DFT results

Formula, Space group, System, Theory, Remark, Result, measured
As2 Ga5 In1 P4, C222, "v_{Ga}^0 defect (site 2 of 3), relative to the pure elements, supercell of 24 atoms", PBEsol, -, formation enthalpy 3.60 eV, -
Br2 Cs1 F1 Sn1 (010) surface, P21/m, 10.9 Å thick film, optB88-vdW, -, E_vac − E_VBM 4.87 eV, -
A-type Lu2O3, -, -, r2SCAN, -, volume 12.7 Å³/atom, Lu2O3 (I213): volume 13.94 Å³/atom (diffraction)
SrLaAgIn, -, "(110) film, about 8 Å thick, with Ga for the outermost In", HISS+SOC, -, vacuum work function 3.00 eV, -
Zr2VFe3, R-3m, "Pt substituting for Fe, 1 in 12", PBEsol, -, density of states within about 0.4 eV of the Fermi energy 1.041 states/eV per atom; spin polarisation in the vicinity of the Fermi level -17.99 %; net μ_spin per cell 5.545 Bohr magnetons; maximum spin magnetic moment on a single atom 0.829 Bohr magnetons, -
Hf1 S2 Se2 Ta1, Cm, -, optB88-vdW, -, volume 22.2 Å³/atom, -
Y4As2PSb, Cmmm, -, r2SCAN, -, volume 25.5 Å³/atom, -
Cd2 Cs2 Po2 S1 (010) surface, C2/m, 9.4 Å thick film, HSE06, -, CBM depth below vacuum 2.85 eV, -
Ge1 Pt2 Y1, P63/mmc, "Ni_{Pt} defect, 1/16 substitution", r2SCAN, -, unit cell dimension a 4.328 angstrom; lattice constant c 9.113 angstrom; average bond length at the dopant site (11 nearest neighbors) 2.813 angstrom; relative change in volume per atom -0.729 %, -
Ru2 Ta1 (001) surface, I41/amd, 12.0 Å thick film, r2SCAN, -, calculated VBM–CBM gap 0.00 eV, -
Ni1 Si1 Ta1 (10-10) surface, P-62m, 5.3 Å thick film, HSE06, doubtful: it includes the strain energy of another functional's geometry, surface energy 3.04 J/m^2, -
Au1 Cl6 Cu1 Rb2 (100) surface, I4/mmm, 10.5 Å thick film, PBEsol, -, surface energy 0.14 J/m^2, -
Ge1 La2 S5, Pbam, -, r2SCAN, -, calculated VBM–CBM gap 0.00 eV, -
In3 Ni1 Pd1 (11-20) surface, P-3m1, 8.9 Å thick film, LDA, -, vacuum work function 4.44 eV, -
C2 Hf2 N3 Nb3 (100) surface, C2/m, 9.2 Å thick film, PBEsol, -, vacuum work function 4.52 eV, -
Na2 P1 S4 Tl1, I-42m, "v_{Na}^0 defect, supercell of 32 atoms", r2SCAN, -, average outward movement of the atoms coordinating the defect site -0.040 angstrom; largest displacement magnitude among host-lattice atoms 1.824 angstrom, -